CoFe3 in No. 123 by r2SCAN meta-GGA → shear elastic modulus 108 GPa, Young's modulus 273 GPa
F6GaTa in No. 13 by HSE06 hybrid DFT → calculated energy gap 5.00 eV
Bi2Se2S in R-3m, (0001) surface by r2SCAN meta-GGA → surface formation energy 0.04 J/m^2
Ir2Mo in No. 11 by r2SCAN meta-GGA → formation energy per atom -0.37 eV per atom
tungsten trioxide in No. 46 by HSE06 hybrid DFT → absolute Raman efficiency of the dominant line above 50 cm⁻¹ at the HSE06 level 987.2 10⁻⁹ per cm and steradian, total Raman dS/dΩ (HSE06, non-LO modes with ω > 50 cm⁻¹) 3699.0 10⁻⁹ per cm and steradian, HSE06 area fraction of the strongest peak in the Raman spectrum 27 %, maximum phonon frequency ω_max at Γ (HSE06, no NAC) 818 1/cm
2H-silicon carbide, boron incorporated on the carbon sublattice (B_{C}) by the study of a defect (r2SCAN+rVV10, along one configuration coordinate) → room-temperature linewidth of the acceptor emission band 0.35 eV, total Huang-Rhys (HR) factor of the defect centre 2.7
2H-tantalum diselenide in No. 194 by r2SCAN meta-GGA → magnetic moment 0.00 μB/atom
Cs3Pd6Se8 in No. 38 by r2SCAN meta-GGA → incompressibility 17 GPa
B2Hg2Ir4Pr in No. 191 by r2SCAN meta-GGA (remark: 4f moments left out) → magnetic moment 0.00 μB/atom
WNi9Pt2 in Immm by r2SCAN meta-GGA → largest site-resolved magnetic moment 0.86 Bohr magnetons, spontaneous magnetization 0.41 T, magnitude of the spin polarisation of the Fermi-level density of states 71 %, FM stabilisation energy against the most favourable competing order 8 meV per magnetic atom
Cs2Cu4Te9 in No. 146 by r2SCAN+rVV10 → V/N 33.8 Å³/atom
thallium(I) orthovanadate in No. 44 by HSEsol → formation energy per atom -1.54 eV per atom
orthorhombic calcium hafnate in No. 62 by r2SCAN+rVV10 → formation energy per atom -3.71 eV per atom; vs experiment: formation enthalpy -433 kcal/mol, or -3.755 eV/atom (298 K)
GeP4SiZn2 in No. 82 by r2SCAN+rVV10 → mass density 3.84 g/cm3, decomposition energy (negative if stable) 0 meV atom⁻¹, atomization energy per atom 3.64 eV per atom
Ag16Al7Ga8LaSe32 in No. 81 by r2SCAN meta-GGA → V/N 25.2 Å³/atom
AlTcTi2(102) surface in No. 123 by r2SCAN meta-GGA → surface formation energy 2.40 J/m^2
AlBa2LiO4 in No. 36 by r2SCAN meta-GGA → V/N 17.9 Å³/atom
Al2GdO6Sc in No. 26 by HSE06 hybrid DFT → calculated energy gap 6.25 eV
B3 aluminum antimonide by r2SCAN+rVV10 → magnetic moment 0.00 μB/atom
LiNb8O10 in Pmm2 by r2SCAN meta-GGA → V/N 11.8 Å³/atom
Si2TcTi2(301) surface in No. 127 by r2SCAN meta-GGA → electron work function 4.38 eV
RbLi2TaSi4O12 in C2 by HSE06 hybrid DFT → calculated minimum direct band gap 6.49 eV
iron tungstate in No. 65 by r2SCAN+U → magnetic moment 0.00 μB/atom
Zn2NiRe2TeO14 in P-31c by HSE06 hybrid DFT → calculated E_g (with SOC) 2.80 eV
La2O9Rb2Ta2 in No. 123 by r2SCAN meta-GGA → mass density 5.81 g/cm3, decomposition energy (negative if stable) 118 meV atom⁻¹, atomization energy per atom 6.44 eV per atom
O14PdRe2TeZn2 in No. 163 by HSE06 hybrid DFT → calculated energy gap 3.56 eV
Al3Ca in No. 63, spin-unpolarized by r2SCAN meta-GGA → V/N 22.0 Å³/atom
N4Ti5(10-13) surface in No. 164 by r2SCAN meta-GGA → surface formation energy 1.64 J/m^2
La2NP in No. 166 by HSE06 hybrid DFT → calculated energy gap 0.10 eV
As4Mg11Se5 in No. 119 by HSE06 hybrid DFT → calculated minimum direct band gap 2.23 eV, calculated E_g (with SOC) 2.21 eV
Mo2O11V2 in No. 2 by r2SCAN meta-GGA → shear elastic modulus 43 GPa, Young's modulus 109 GPa
BaYCuTe3 in Cmcm by r2SCAN meta-GGA → V/N 31.6 Å³/atom; vs experiment: volume 30.44 Å³/atom (diffraction)